r²SCAN+rVV10 run on Bi2Te3-type In2Te3 [R-3m] finished: cell volume per atom = 30.9 Å3/atom [experiment: In2Te3 (F-43m): volume = 35.18 Å³/atom (diffraction)]
r2SCAN meta-GGA run on Y16Hf8ON23 [Immm, #71], without spin polarization finished: cell volume per atom = 13.4 Å3/atom
r2SCAN meta-GGA run on Y2Tc3Al [R-3m] finished: cell volume per atom = 18.4 Å3/atom
r2SCAN meta-GGA run on La6Fe13Al [I4/mcm] finished: cell volume per atom = 19.9 Å3/atom
r²SCAN+rVV10 run on Hf2MoO6 [P-1, #2] finished: cell volume per atom = 11.0 Å3/atom
r2SCAN meta-GGA run on LiGdO2 [Pnma, #62] finished: cell volume per atom = 12.9 Å3/atom
r2SCAN meta-GGA run on La2Cu5Ga3 [Ibam, #72] finished: cell volume per atom = 18.0 Å3/atom
r2SCAN meta-GGA run on CaAg2Au [I4/mmm] finished: cell volume per atom = 19.9 Å3/atom